{"compound": "Mg2Pd2Al", "space_group": "Immm", "method": "r²SCAN", "electron-phonon mass enhancement parameter λ": 0.458, "electronic mean free path at room temperature [nm]": 9.973}
{"compound": "Ti2MoAu", "space_group": "Ama2", "method": "r²SCAN", "electron-phonon mass enhancement parameter λ": 0.561, "electronic mean free path at room temperature [nm]": 2.519}
{"compound": "Zr3Sn", "space_group": "Pmmn", "method": "GGA-PBEsol", "electron-phonon mass enhancement parameter λ": 0.609, "electronic mean free path at room temperature [nm]": 2.390}
{"compound": "ScZr3", "space_group": "Pmm2", "method": "r²SCAN", "electron-phonon mass enhancement parameter λ": 0.390, "electronic mean free path at room temperature [nm]": 4.359}
{"compound": "Nb2VCN2", "space_group": "Cm", "method": "r²SCAN", "electron-phonon mass enhancement parameter λ": 0.397, "electronic mean free path at room temperature [nm]": 4.070}
{"compound": "Zr2NbTiSi4", "space_group": "Pm", "method": "r²SCAN", "electron-phonon mass enhancement parameter λ": 0.417, "electronic mean free path at room temperature [nm]": 6.143}
{"compound": "tantalum (Ta)", "space_group": "Pm-3n", "method": "GGA-PBEsol", "electron-phonon mass enhancement parameter λ": 0.639, "electronic mean free path at room temperature [nm]": 2.278, "experiment": "Ta (Im-3m): electron–phonon coupling constant = 0.78 (inversion of superconducting tunnelling spectra)"}
{"compound": "Ir3Au", "space_group": "Cmmm", "method": "GGA-PBEsol", "electron-phonon mass enhancement parameter λ": 0.573, "electronic mean free path at room temperature [nm]": 3.598}